crystal & space group & system & theory & remark & result & measured \\
\hline
cubic V$_6$GaPb & #200 & - & PET-OMat-S (machine-learned potential) & - & G$_{VRH}$ 18.49 GPa; E$_{VRH}$ 53.12 GPa; single-crystal elastic constant C11 181.3 GPa; single-crystal elastic constant C12 118.5 GPa; single-crystal elastic constant C44 12.77 GPa; Voigt-Reuss-Hill Poisson ratio ν$_{VRH}$ 0.436 & - \\
WAg3 & I4/mmm & - & SevenNet-l3i5 (machine-learned potential) & - & G$_{VRH}$ 36.94 GPa; E$_{VRH}$ 101.4 GPa; single-crystal elastic constant C11 183.9 GPa; single-crystal elastic constant C12 141.7 GPa; single-crystal elastic constant C13 122.2 GPa; single-crystal elastic constant C33 125.5 GPa & - \\
orthorhombic Rb$_6$Cl$_5$Br & #65 & - & PET-OMAD-S (machine-learned potential) & - & G$_{VRH}$ 10.85 GPa; E$_{VRH}$ 27.38 GPa & - \\
zinc-blende boron phosphide & - & - & GGA-PBEsol & - & G$_{VRH}$ 163.0 GPa; E$_{VRH}$ 370.4 GPa; single-crystal elastic constant C11 346.3 GPa; single-crystal elastic constant C12 81.62 GPa; single-crystal elastic constant C44 187.3 GPa & shear modulus = 136 GPa, Young's modulus = 362 GPa (polycrystal, nanoindentation), C11 = 315 GPa (zincblende), C12 = 100 GPa (zincblende, 298 K, Brillouin scattering), C44 = 160 GPa (293 K) \\
MnCo7 & P4/mmm & - & PET-OMat-S (machine-learned potential) & - & G$_{VRH}$ 81.35 GPa; E$_{VRH}$ 198.6 GPa; single-crystal elastic constant C11 179.9 GPa; single-crystal elastic constant C12 98.42 GPa; single-crystal elastic constant C13 84.58 GPa; single-crystal elastic constant C33 172.6 GPa & - \\
trigonal ordered Sn$_{0.4}$Si$_{0.6}$C & #156 & - & PET-OMat-S (machine-learned potential) & - & G$_{VRH}$ 124.5 GPa; E$_{VRH}$ 297.6 GPa; single-crystal elastic constant C11 337.9 GPa; single-crystal elastic constant C12 76.86 GPa; single-crystal elastic constant C13 57.82 GPa; single-crystal elastic constant C33 408.1 GPa & - \\
cubic barium titanate & - & - & DFT-LDA & - & G$_{VRH}$ 124.7 GPa; E$_{VRH}$ 308.0 GPa; single-crystal elastic constant C11 344.2 GPa; single-crystal elastic constant C12 118.6 GPa; single-crystal elastic constant C44 133.3 GPa & Young's modulus = 120 GPa (cubic, ceramic, above Tc), C11 = 214 GPa (cubic), C12 = 140 GPa (cubic), C44 = 119 GPa (cubic); BaTiO3 (tetragonal, P4mm): shear modulus = 67 GPa (polycrystal, 293 K, isotropic average from single-crystal data) \\
cubic perovskite lanthanum gallate & - & - & GGA-PBE & - & G$_{VRH}$ 101.0 GPa; E$_{VRH}$ 254.7 GPa; single-crystal elastic constant C11 304.0 GPa; single-crystal elastic constant C12 114.1 GPa; single-crystal elastic constant C44 105.3 GPa; Voigt-Reuss-Hill Poisson ratio ν$_{VRH}$ 0.261 & - \\
trigonal HfSSe & #156 & - & PET-OMat-S+D3(BJ) (machine-learned potential) & - & G$_{VRH}$ 28.55 GPa; E$_{VRH}$ 69.54 GPa; single-crystal elastic constant C11 131.3 GPa; single-crystal elastic constant C12 28.67 GPa; single-crystal elastic constant C13 11.42 GPa; single-crystal elastic constant C33 49.78 GPa & - \\
tetragonal PbSrGe$_2$O$_6$ & #123 & in the BaSrGe$_2$O$_6$ lattice & SevenNet-0 (machine-learned potential) & - & G$_{VRH}$ 85.20 GPa; E$_{VRH}$ 210.6 GPa; single-crystal elastic constant C11 213.1 GPa; single-crystal elastic constant C12 92.95 GPa; single-crystal elastic constant C13 93.07 GPa; single-crystal elastic constant C33 211.4 GPa & - \\
monoclinic ordered RuGe$_{0.5}$Si$_{0.5}$ & #4 & - & PET-OMat-S (machine-learned potential) & - & G$_{VRH}$ 78.18 GPa; E$_{VRH}$ 204.7 GPa & - \\
orthorhombic TiWSi$_4$ & #38 & - & PET-MAD-S 1.6 (machine-learned potential) & - & G$_{VRH}$ 94.71 GPa; E$_{VRH}$ 237.2 GPa; Voigt-Reuss-Hill Poisson ratio ν$_{VRH}$ 0.252; v$_L$ (polycrystal) 6.423 km/s; isotropic aggregate V$_S$ 3.699 km/s; Debye characteristic temperature from elastic data 510.4 K & - \\
diamond cubic silicon & - & - & MACE-MPA-0 (machine-learned potential) & - & G$_{VRH}$ 49.18 GPa; E$_{VRH}$ 124.0 GPa; single-crystal elastic constant C11 127.3 GPa; single-crystal elastic constant C12 65.87 GPa; single-crystal elastic constant C44 67.38 GPa; Voigt-Reuss-Hill Poisson ratio ν$_{VRH}$ 0.261 & shear modulus = 68.1 GPa (treated as isotropic solid), Young's modulus = 170 GPa (single crystal, LSI chip), C11 = 165.7 GPa (single crystal, 293 K, ultrasonic), C12 = 64 GPa (cubic, single crystal, 298 K), C44 = 79.6 GPa (cubic, single crystal, 298 K), Poisson's ratio = 0.22 (polycrystal, polysilicon) \\
cubic rubidium cadmium bromide & #221 & - & r²SCAN & - & G$_{VRH}$ 13.22 GPa; E$_{VRH}$ 34.48 GPa; single-crystal elastic constant C11 53.51 GPa; single-crystal elastic constant C12 17.20 GPa; single-crystal elastic constant C44 10.67 GPa & - \\
perovskite cesium calcium fluoride & - & - & DFT-LDA & - & G$_{VRH}$ 33.84 GPa; E$_{VRH}$ 86.64 GPa; single-crystal elastic constant C11 133.8 GPa; single-crystal elastic constant C12 31.58 GPa; single-crystal elastic constant C44 25.53 GPa & shear modulus = 30.6 GPa (Voigt average of measured elastic constants), C11 = 102 GPa, C12 = 25.3 GPa, C44 = 25.5 GPa \\
Ba2AlTaO6 & Fm-3m & started as C2/m & GGA-PBEsol & - & G$_{VRH}$ 104.6 GPa; E$_{VRH}$ 261.9 GPa; single-crystal elastic constant C11 275.1 GPa; single-crystal elastic constant C12 126.1 GPa; single-crystal elastic constant C44 131.4 GPa & - \\
Mn6AgZnN2 & P4/mmm & - & MACE-MPA-0 (machine-learned potential) & - & G$_{VRH}$ 73.19 GPa; E$_{VRH}$ 183.6 GPa; single-crystal elastic constant C11 209.0 GPa; single-crystal elastic constant C12 76.83 GPa; single-crystal elastic constant C13 82.84 GPa; single-crystal elastic constant C33 217.7 GPa & - \\
cubic tungsten trisulfide & #221 & - & PET-MAD-S 1.6 (machine-learned potential) & - & G$_{VRH}$ 32.47 GPa; E$_{VRH}$ 89.37 GPa; single-crystal elastic constant C11 242.2 GPa; single-crystal elastic constant C12 59.37 GPa; single-crystal elastic constant C44 13.40 GPa & - \\
2H-silicon carbide & #186 & starting prototype: wurtzite & GFN1-xTB (tight binding) & - & G$_{VRH}$ 132.9 GPa; E$_{VRH}$ 327.2 GPa; single-crystal elastic constant C11 396.5 GPa; single-crystal elastic constant C12 121.8 GPa; single-crystal elastic constant C13 80.00 GPa & SiC (phase not stated): shear modulus = 190 GPa (ceramic, approximate value), Young's modulus = 420 GPa (ceramic) \\
cubic Ca$_3$GeSe$_4$ & #221 & - & PET-MAD-S 1.6 (machine-learned potential) & - & G$_{VRH}$ 33.47 GPa; E$_{VRH}$ 82.53 GPa; single-crystal elastic constant C11 117.6 GPa; single-crystal elastic constant C12 18.49 GPa; single-crystal elastic constant C44 25.61 GPa; Voigt-Reuss-Hill Poisson ratio ν$_{VRH}$ 0.233 & - \\
NaF & Fm-3m & on the lattice of AgF & GGA-PBEsol & - & G$_{VRH}$ 19.86 GPa; E$_{VRH}$ 45.81 GPa; single-crystal elastic constant C11 40.15 GPa; single-crystal elastic constant C12 12.94 GPa; single-crystal elastic constant C44 25.60 GPa & unstrained NaF (Fm-3m): shear modulus = 31 GPa (polycrystal, 298 K), Young's modulus = 76 GPa, C12 = 23.8 GPa, C44 = 28.2 GPa (298 K, ultrasonic pulse superposition); unstrained NaF (cubic, Fm-3m): C11 = 97 GPa (single crystal, 298 K) \\
tetragonal PNbS$_4$ & #82 & - & GGA-PBEsol & doubtful & G$_{VRH}$ 5.20 GPa; E$_{VRH}$ 13.73 GPa; single-crystal elastic constant C11 19.69 GPa; single-crystal elastic constant C12 3.80 GPa; single-crystal elastic constant C13 13.62 GPa; single-crystal elastic constant C33 26.26 GPa & - \\
cubic Ta$_6$AuPd & #200 & - & SevenNet-l3i5 (machine-learned potential) & - & G$_{VRH}$ 37.30 GPa; E$_{VRH}$ 105.5 GPa; single-crystal elastic constant C11 311.9 GPa; single-crystal elastic constant C12 149.5 GPa; single-crystal elastic constant C44 20.82 GPa & - \\
trigonal zinc silicon nitride & #156 & - & PET-OMat-S (machine-learned potential) & - & G$_{VRH}$ 88.69 GPa; E$_{VRH}$ 224.9 GPa; single-crystal elastic constant C11 288.7 GPa; single-crystal elastic constant C12 109.5 GPa; single-crystal elastic constant C13 77.21 GPa; single-crystal elastic constant C33 349.9 GPa & - \\